Within r²SCAN+rVV10, tetragonal V₂O₅ in #75 is found to have a cell volume per atom of 12.2 A^3/atom. Experiment gives V2O5 (Pmmn) a volume of 12.91 Å³/atom (diffraction).